DFT results

sodalite (Na$_{4}$Al$_{3}$Si$_{3}$O$_{12}$Cl) by r²SCAN+rVV10 -> volume per atom 15.0 Å³/atom [experiment: volume 15.20 Å³/atom (diffraction)]